Formula & Symmetry & System & Method & Computed E_gap [eV] & measured \\
\hline
corundum-type Mg4Ta2O9 & No. 165 & - & r²SCAN+rVV10, corrected for spin-orbit coupling & 4.8 & - \\
PbCl2-type ThS2 & - & - & r²SCANh & 1.9 & - \\
tetragonal InPS4 & No. 82 & - & vdW-DF2 & 1.8 & band gap = 3.44 eV \\
paramelaconite (Cu4O3) & - & - & r²SCAN+D3 & 0.6 & Cu4O3 (I41/amd): optical gap = 1.37 eV (the onset of strong absorption, above a weaker tail, at room temperature, by optical absorption, on a film) \\
rhombohedral NaLuS2 (sodium lutetium sulfide) & No. 166 & with r2SCAN cell and atomic positions & DD-RSH-CAM with spin-orbit coupling & 4.0 & - \\
KTaO3 & Pm-3m & on the r2SCAN structure & TASK & 3.2 & band gap = 3.6 eV (n-type) \\
monoclinic PbCrO4 & - & with r2SCAN cell and atomic positions & PBE0 & 3.6 & band gap = 2.3 eV (monazite, monoclinic P21/n, optical absorption) \\
wurtz-stannite Li2CdGeS4 & - & - & r²SCANh & 3.5 & band gap = 3.15 eV \\
Tl2S & R3 & - & revTPSS & 1.1 & band gap = 1.12 eV (anti-CdI2-type superstructure, optical absorption) \\
MnPSe3 & R-3 & on the r2SCAN+rVV10 structure & LC-ωPBE & 7.2 & band gap = 2.5 eV \\
tetragonal SrO2 (strontium oxide) & No. 139 & - & r2SCAN & 3.5 & - \\
orthorhombic Cd4P2I3 & No. 61 & structure relaxed with r2SCAN+rVV10 & G₀W₀@r²SCAN, plus r²SCAN's shift by spin-orbit coupling & 2.5 & - \\
rock-salt BaO & - & - & B3LYP & 3.9 & band gap = 3.9 eV \\
iseite (Mn2Mo3O8) & - & cell and ions relaxed in r2SCAN+U & mTASK & 1.9 & - \\
Na2ZnGe2Se6 & I4/mcm & - & vdW-DF-cx & 1.1 & Na2ZnGe2Se6 (tetragonal): band gap = 2.36 eV \\
tetragonal Tl2TeBr6 & No. 128 & - & vdW-DF2 & 1.9 & optical gap = 2.06 eV (optical) \\
rock-salt BaS & - & - & PBEsol & 2.0 & band gap = 3.78 eV (rock salt, indirect) \\
monoclinic KCu4AsS4 & No. 4 & with r2SCAN cell and atomic positions & DD-r²SCANH with spin-orbit coupling & 2.3 & - \\
monoclinic CsSbS2 & No. 14 & structure relaxed with r2SCAN+rVV10 & G₀W₀@r²SCAN & 3.1 & - \\
monoclinic K2EuGeSe5 & No. 14 & structure relaxed with r2SCAN+rVV10 & r²SCANh & 1.1 & band gap = 1.84 eV (monoclinic) \\
cyanospinel K2Hg(CN)4 & - & - & r²SCAN0 & 8.5 & - \\
defect chalcopyrite HgGa2S4 & No. 82 & with r2SCAN cell and atomic positions & HSE06 & 2.7 & band gap = 2.84 eV (300 K, same data interpreted as direct gap, unpolarized, optical measurements) \\
cubic CdSc2S4 (cadmium scandium sulfide) & No. 227 & with r2SCAN cell and atomic positions & r²SCAN's gap plus its shift to 300 K, by r²SCAN's harmonic phonons, and in part a learned potential's expansion of a structure that it relaxed and DFT didn't & 1.3 & optical gap = 2.3 eV (spinel, optical absorption) \\
tetragonal scheelite BiVO4 & I41/a & - & PBE+U & 2.3 & - \\
monoclinic K3YF6 (potassium yttrium fluoride) & No. 14 & - & revTPSS & 6.9 & - \\
BSb & F-43m & - & r²SCAN, corrected for spin-orbit coupling & 0.8 & - \\
antifluorite Li2O & - & with r2SCAN cell and atomic positions & G₀W₀@r²SCAN & 8.2 & band gap = 8.0 eV \\
B3 BeTe & - & - & r²SCAN0 & 3.5 & band gap = 2.8 eV (indirect) \\
ilmenite CoTiO3 & - & cell and ions relaxed in r2SCAN+U & LAK & 1.5 & band gap = 2.2 eV \\
rock-salt CaSe & No. 225 & - & HSE06 & 3.0 & band gap = 3.85 eV (NaCl structure, 2 K, indirect, X-Gamma) \\
monoclinic TaCl3 (tantalum chloride) & No. 12 & - & HSEsol & 1.3 & - \\
monoclinic TlAsS2 & No. 14 & structure relaxed with r2SCAN+rVV10 & G₀W₀@r²SCAN & 2.5 & band gap = 2.25 eV (lorandite, single crystal, polarized optical spectroscopy) \\